Simulation summary

## sodium triborate (P2₁/c)
B3LYP results
lattice constant a: 9.185 Å
lattice constant b: 11.096 Å
lattice constant c: 12.167 Å
cell angle β: 91.37 degrees

## dhcp lanthanum (P6₃/mmc)
BEEF-vdW results
lattice constant a: 3.782 Å
lattice constant c: 12.121 Å
observed: a = 3.75 Å (hexagonal)

## α-magnesium antimonide
rev-vdW-DF2 results
lattice constant a: 4.570 Å
lattice constant c: 7.255 Å
observed: a = 4.582, c = 7.244 Å (hexagonal)

## LaVI₅O₁₆ (P2₁/c)
DFT-PBE results
lattice constant a: 7.653 Å
lattice constant b: 18.397 Å
lattice constant c: 12.819 Å
cell angle β: 124.30 degrees

## Co2TiGa (Fm-3m)
vdW-DF2 results
lattice constant a: 5.958 Å
observed: a = 5.85 Å

## manganese metagermanate (Pbca)
DFT-r2SCAN results
lattice constant a: 5.473 Å
lattice constant b: 19.322 Å
lattice constant c: 9.256 Å
observed: a = 5.477, b = 19.267, c = 9.248 Å (diffraction, on the paper's own axes)

## Heusler Co2TiAl (Fm-3m)
r²SCAN+D3 results
lattice constant a: 5.786 Å
observed: a = 5.849 Å

## C15 CsBi₂
BLYP results
lattice constant a: 10.144 Å
observed: a = 9.76 Å (C15 Cu2Mg type)